Computed values

formula & space group & case & functional & result & experimental value \\
\hline
lanthanum aluminum germanide & #109 & - & DFT-PBE & a 4.371 angstrom; cell parameter along the c axis 14.85 angstrom; ρ 5.583 g/cc; mean nearest-neighbour distance 2.752 angstrom; shortest interatomic distance 2.479 angstrom & a = 4.339, c = 14.821 Å (tetragonal, ordered alpha-ThSi2 derivative, single crystal, 300 K, powder XRD) \\
wolframite-type nickel tungsten oxide & - & Ga_Ni, 1 out of 4 & DFT-PBE & a 4.623 angstrom; unit-cell edge length b 5.706 angstrom; cell parameter along the c axis 4.976 angstrom; mean dopant–neighbour distance over the 6 closest atoms 2.019 angstrom; ΔV_atom/V_atom 0.275 % & - \\